DFT results

HfWO5 (Pm) by LDA (remark: doubtful: it includes the strain energy of another functional's geometry) → formation energy per atom -2.94 eV atom⁻¹
InBiO₂Te (I4mm) by r2SCAN → formation energy per atom -1.03 eV atom⁻¹
Mo4SeTe7 (Pm) by optB88-vdW (remark: doubtful: it includes the strain energy of another functional's geometry) → formation energy per atom -0.25 eV atom⁻¹
WFe2Al (Fm-3m) by PET-OMat-S (machine-learned potential) (remark: not the ground state) → formation energy per atom -0.22 eV atom⁻¹
Ag₃LaSi₂ (P6/mmm) by LDA (remark: doubtful: it includes the strain energy of another functional's geometry) → formation energy per atom -0.17 eV atom⁻¹
NbTiPb₂O₆ (Pmm2) by PBEsol → formation energy per atom -2.25 eV atom⁻¹
Ga4PAsSb2 (P1), P1 order with 58% unlike pairs by PBE → formation energy per atom -0.23 eV atom⁻¹
ordered Mg₀.₅Zn₀.₅Se (R3̄m) by PET-MAD-S 1.6 (machine-learned potential) → formation energy per atom -0.98 eV atom⁻¹
ordered Sc₀.₂₅Ga₀.₅Al₀.₂₅N (Cmm2) by MACE-MPA-0 (machine-learned potential) → formation energy per atom -0.76 eV atom⁻¹
Al₂NbCs₃Ge₃ (P6̄2m) by MS2 (remark: doubtful: it includes the strain energy of another functional's geometry) → formation energy per atom 0.20 eV atom⁻¹
Hf₂La₂O₇ (Cmc2₁) by SevenNet-l3i5 (machine-learned potential) → formation energy per atom -3.54 eV atom⁻¹
YLuO3 (P3m1) by MS2 (remark: doubtful: it includes the strain energy of another functional's geometry) → formation energy per atom -3.57 eV atom⁻¹
Pb₂CGe (P4̄m2) by PBE+D3 (remark: doubtful: it includes the strain energy of another functional's geometry) → formation energy per atom 1.00 eV atom⁻¹
ordered AsSbS₁.₅Te₁.₅ (Cm) by PBEsol → formation energy per atom -0.08 eV atom⁻¹
W₃Nb (R3̄m) by MS2 (remark: doubtful: it includes the strain energy of another functional's geometry) → formation energy per atom 0.52 eV atom⁻¹
MoPtTe4 (P-3m1) by PBEsol → formation energy per atom -0.17 eV atom⁻¹
PbAgN (P6₃mc) by SCAN (remark: doubtful: it includes the strain energy of another functional's geometry) → formation energy per atom 0.70 eV atom⁻¹
LaPb2NbO6 (Amm2) by SevenNet-0+D3(BJ) (machine-learned potential) → formation energy per atom -2.23 eV atom⁻¹
ordered Hf₀.₅Ti₀.₅C (Pmmn) by PBE+SOC (remark: doubtful: it includes the strain energy of another functional's geometry) → formation energy per atom -0.89 eV atom⁻¹
ordered Hf₀.₅Ti₀.₅O₂ (Pc) by SevenNet-0 (machine-learned potential) → formation energy per atom -3.32 eV atom⁻¹ [measured: HfTiO4 (orthorhombic alpha-PbO2 type, disordered, Pbcn): formation enthalpy = -2034 kJ/mol (powder, 298 K, oxide-melt solution calorimetry with tabulated oxide enthalpies)]
GeBi2Se2Te2 (Imm2) by PBE (remark: doubtful: it includes the strain energy of another functional's geometry) → formation energy per atom -0.13 eV atom⁻¹
PbMgRh₂Li₄ (R3m) by PBEsol → formation energy per atom -0.24 eV atom⁻¹
K2BiAsSnS6 (P3) by PBEsol (remark: doubtful: it includes the strain energy of another functional's geometry) → formation energy per atom -0.65 eV atom⁻¹
Ga6N3P2As (P3m1) by LDA (remark: doubtful: it includes the strain energy of another functional's geometry) → formation energy per atom -0.25 eV atom⁻¹
NbW₂CN₂ (Cm), ordered, space group Cm, 67% unlike pairs by r2SCAN → formation energy per atom -0.49 eV atom⁻¹
BiTeF (P6₃mc) by LDA → formation energy per atom -1.19 eV atom⁻¹
Zn₅MgO₆ (P3m1) by PBE → formation energy per atom -1.62 eV atom⁻¹
AuHf₂ (I4/mmm) by PBEsol → formation energy per atom -0.46 eV atom⁻¹
C16 Zr2Ni (I4/mcm) by r2SCAN → formation energy per atom -0.32 eV atom⁻¹ [measured: formation enthalpy = -93.61 kJ/mol (298 K, direct synthesis calorimetry)]
HfSiO₄ (P321) by MS2 (remark: doubtful: it includes the strain energy of another functional's geometry) → formation energy per atom -2.86 eV atom⁻¹ [measured: HfSiO4 (hafnon (zircon structure), I41/amd): formation enthalpy = -2050.6 kJ/mol (298 K, drop solution calorimetry)]
Cu₆NBr₃ (Fm3̄m) by PBE+D4 → formation energy per atom 0.22 eV atom⁻¹
ReWS₂Se₂ (P6̄m2) by optB88-vdW → formation energy per atom -0.48 eV atom⁻¹